First-principles data

At the AM05 level, CaLaZnIn (F-43m) shows a ΔE$_{f}$ of -0.39 eV/atom.

At the SevenNet-0 (machine-learned potential) level, AcAgPH (P4/nmm) (+1.2% shear strain between [100] and [001]) shows a strain energy of 0.363 meV/atom and a τ of 0.520 GPa.

At the vdW-DF3-opt1 level, MgCd3S2Se2 (R3m) shows a ΔE$_{f}$ of -0.82 eV/atom.

According to rMS-RPBEl, Sc$_{3}$BSn (Pm$\bar{3}$m) has a mean atomic volume of 20.6 A^3/atom. In experiments on it, the volume is 19.10 Å³/atom (diffraction).